DFT (PBEsol) predicts that SnIrMn2Sc3Ge2 (space group Amm2) (ε = +4.5% along [010], all other strain components zero) has an average DOS within approximately ±0.2 eV of the Fermi level of 0.711 states/eV per atom, a spin polarisation near the Fermi level of -27.05 %, a maximum site-projected spin moment of 2.933 μB and a uniaxial stress (tension positive) of 5.811 GPa.
rev-vdW-DF2 gives ZrSeTe (space group P21/m) an average DOS within approximately ±0.2 eV of the Fermi level of 0.218 states/eV per atom and an E − E(P1) of 2.94 meV per atom.
DFT (PBEsol) predicts that Bi3Ag7 (space group C2/m) has an average DOS within approximately ±0.2 eV of the Fermi level of 0.338 states/eV per atom, a G_VRH of 15.80 GPa, a Young's modulus (Voigt–Reuss–Hill average) of 44.64 GPa, a ν_VRH of 0.413, an aggregate compressional wave velocity VP of 3.079 km/s and an isotropic aggregate VS of 1.186 km/s.
vdW-DF3-opt2 gives Ir2Cr (space group Cm) an average DOS within approximately ±0.2 eV of the Fermi level of 0.833 states/eV per atom.
DFT (PBEsol) gives Ru2CdP (space group Cmcm) an average DOS within approximately ±0.2 eV of the Fermi level of 0.708 states/eV per atom.
OFR2 predicts that AsSe2 (space group R-3m) (keeping the SbSe2 lattice) has an average DOS within approximately ±0.2 eV of the Fermi level of 0.741 states/eV per atom.
BEEF-vdW gives PdNb5TiTa (space group Immm) (-1.2% uniaxial deformation along [100]) an average DOS within approximately ±0.2 eV of the Fermi level of 1.356 states/eV per atom, a total energy per atom referenced to zero strain of 0.912 meV per atom and a uniaxial stress (tension positive) of -1.507 GPa.
HSE06 hybrid DFT predicts that MnRh5Cu2 (space group I4/mmm) (+0.8% biaxial strain in the (100) plane) has an average DOS within approximately ±0.2 eV of the Fermi level of 0.628 states/eV per atom, a spin polarisation near the Fermi level of 28.28 %, a maximum site-projected spin moment of 4.256 μB, a total energy per atom referenced to zero strain of 1.176 meV per atom and an average in-plane normal stress (+ tensile, − compressive) of 1.794 GPa.
HSE06 hybrid DFT predicts that Sn3Au2In2 (space group I4/mmm) has an average DOS within approximately ±0.2 eV of the Fermi level of 0.325 states/eV per atom.
rev-vdW-DF2 gives Sn2TiS6 (space group R-3) an average DOS within approximately ±0.2 eV of the Fermi level of 0.173 states/eV per atom.
optB86b-vdW gives In3Pt2 (space group P-3m1) (ε = -4.5% along [0001], all other strain components zero) an average DOS within approximately ±0.2 eV of the Fermi level of 0.235 states/eV per atom.
SOGGA gives Ag5Si (space group Amm2) (+2% uniaxial strain along [100]) an average DOS within approximately ±0.2 eV of the Fermi level of 0.313 states/eV per atom.
WC gives BiAu3O6 (space group Cmmm) an average DOS within approximately ±0.2 eV of the Fermi level of 0.533 states/eV per atom.
DFT-LDA gives CuO (copper monoxide) (space group Fm-3m) an average DOS within approximately ±0.2 eV of the Fermi level of 0.677 states/eV per atom, a mean Fermi velocity ⟨vF⟩ of 4.956 10⁵ m/s, a G_VRH of 60.40 GPa, a Young's modulus (Voigt–Reuss–Hill average) of 166.9 GPa, a C11 of 327.8 GPa and a C12 of 189.4 GPa. Measurements on CuO (C2/c) find a shear modulus of 47 GPa (polycrystal, measured elastic data extrapolated to full density) and a Young's modulus of 125 GPa (polycrystal, measured elastic data extrapolated to full density).
r2SCAN meta-GGA gives VTi3B4 (space group Cm) (+1.5% uniaxial deformation along [100]) an average DOS within approximately ±0.2 eV of the Fermi level of 0.447 states/eV per atom, a total energy per atom referenced to zero strain of 2.718 meV per atom and a uniaxial stress (tension positive) of 5.943 GPa.
r2SCAN+D3(BJ) predicts that HfZr2S2Te4 (space group Cm) (-1.2% biaxial strain in the (001) plane) has an average DOS within approximately ±0.2 eV of the Fermi level of 0.181 states/eV per atom, a total energy per atom referenced to zero strain of 2.878 meV per atom and an average in-plane normal stress (+ tensile, − compressive) of -1.230 GPa.
r2SCAN meta-GGA gives AlZnRh4Sc2 (space group R-3m) an average DOS within approximately ±0.2 eV of the Fermi level of 0.311 states/eV per atom, a G_VRH of 78.85 GPa, a Young's modulus (Voigt–Reuss–Hill average) of 205.4 GPa, a C11 of 279.4 GPa, a C12 of 122.5 GPa and a C13 of 118.9 GPa.
rMS-RPBEl predicts that 2H-NbS2 (space group P63/mmc) has an average DOS within approximately ±0.2 eV of the Fermi level of 0.884 states/eV per atom.
r2SCAN meta-GGA predicts that FeMn (space group C2/m) has an average DOS within approximately ±0.2 eV of the Fermi level of 1.110 states/eV per atom and a mean Fermi velocity ⟨vF⟩ of 3.225 10⁵ m/s.
AM05 predicts that BiLa4SbSe2 (space group P2/m) has an average DOS within approximately ±0.2 eV of the Fermi level of 0.465 states/eV per atom.
r2SCAN-L gives Ca5Pt4 (space group C2/m) (+2.25% biaxial strain in the (001) plane, other dimensions held) (remark: doubtful: the k-mesh, or the interpolation on it, may be too coarse) an average DOS within approximately ±0.2 eV of the Fermi level of 0.286 states/eV per atom.
r2SCAN meta-GGA gives Ni5FeV2 (space group Cmmm) (remark: doubtful) an average DOS within approximately ±0.2 eV of the Fermi level of 0.693 states/eV per atom, a spin polarisation near the Fermi level of -46.74 % and a maximum site-projected spin moment of 2.580 μB.
SCAN gives GaBaGeF (space group P4/nmm) (remark: doubtful) an average DOS within approximately ±0.2 eV of the Fermi level of 0.101 states/eV per atom.
WC gives Ga2Cu3Pt2 (space group R3m) (-1.5% uniaxial deformation along [0001]) an average DOS within approximately ±0.2 eV of the Fermi level of 0.397 states/eV per atom.